First-principles data

| Compound | Space group | Case | Theory | Remark | Result | measured |
|---|---|---|---|---|---|---|
| epsilon-silver vanadium oxide | #12 | (100) face | r2SCAN | - | γ<sub>surf</sub> 0.3 J/m2 | - |
| 3R β-cuprous thiocyanate | - | (10-11) face | r2SCAN | may be polar | γ<sub>surf</sub> 0.3 J/m2 | - |
| Mn2Pd5Cu | I4/mmm | - | r2SCAN, with independent particles | - | extinction coefficient k of the film at 193 nm 1.66; 193 nm refractive index (RI) of the film 1.02; layer thickness d (OD = 3, λ = 193 nm) 68 nm | - |
| Cd(C<sub>5</sub>H<sub>3</sub>O<sub>2</sub>N<sub>2</sub>)(N<sub>3</sub>) | #14 | - | r2SCAN+D4 | - | K<sub>0</sub> 16 GPa | - |
| Cd<sub>4</sub>Al<sub>6</sub>O<sub>12</sub>S | #217 | - | r2SCAN | - | D<sub>calc</sub> 4.01 g/cc; energy relative to competing phases -7 meV/atom; atomisation energy per atom 5.30 eV atom⁻¹ | - |
| Sc<sub>3</sub>TiN<sub>4</sub> | #65 | (201) face | r2SCAN | - | vacuum work function 2.5 eV | - |
| MnAu<sub>2</sub>GeS<sub>4</sub> | #82 | - | r2SCAN | - | largest local moment 4.16 Bohr magnetons; net magnetization 0.00 T; lowest energy among non-FM spin configurations, referenced to FM -11 meV per magnetic atom | - |
| AgInW2O8 | P2/c | - | HSE06 | - | volume per atom 13 Å³/atom | volume = 12.95 Å³/atom (diffraction) |
| MgV<sub>4</sub>O<sub>10</sub> | #2 | - | r2SCAN+U | - | K<sub>0</sub> 73 GPa | - |
| TiNb<sub>3</sub>O<sub>6</sub> | #148 | gap: HSE06, wavelength: 589, thickness: 500 | r2SCAN with independent particles and HSE06's gap, at long wavelengths | - | long-wavelength refractive index (IPA) 3.043; long-wavelength birefringence in the independent-particle approximation 0.169 | - |
| Ti5Si3N | P63/mcm | (0001) surface | r2SCAN | - | vacuum work function 3.3 eV | - |
| La<sub>7</sub>Nb<sub>3</sub>W<sub>4</sub>O<sub>30</sub> | #2 | - | r2SCAN with independent particles and HSE06's gap | - | Abbe number (ν<sub>d</sub>) 30.7; spread of the absorption onset energy E<sub>onset</sub> between polarisations 0.12 eV; ion-clamped dielectric constant within the independent-particle approximation (IPA) 4.65; theoretical maximum solar cell efficiency for a film 500 nm thick 0.0 %; absorption coefficient at 589 nm 0.00 per μm | - |